First-principles data

Compound	Space group	Case	Theory	Calculated energy gap [eV]	measured
zinc-blende AlP	F-43m	-	HSE06	2.3	band gap = 2.45 eV (300 K, indirect absorption edge)
tetragonal ZnIn₂	I4/mcm, no. 140	in the unit cell of AgIn₂	PBEsol	0.0	-
orthorhombic ordered In₀.₂₅Al₀.₇₅P₀.₅As₀.₅	Amm2, no. 38	-	AK13	2.2	-
tetragonal LuInOSe₂	P4/nmm, no. 129	-	DSH	1.6	-
rhombohedral NaAuH₂	R3̄m, no. 166	-	r2SCAN+D3(BJ)	2.0	-
Heusler Pd₂InMg	-	-	r²SCAN	0.0	-
tetragonal Y₄Co₂Pt₂BC	I4/mmm, no. 139	-	PBEsol+DMFT	0.0	-
monoclinic Sc₄TiVNi₆	C2/m, no. 12	at p = 10 GPa	r²SCAN	0.0	-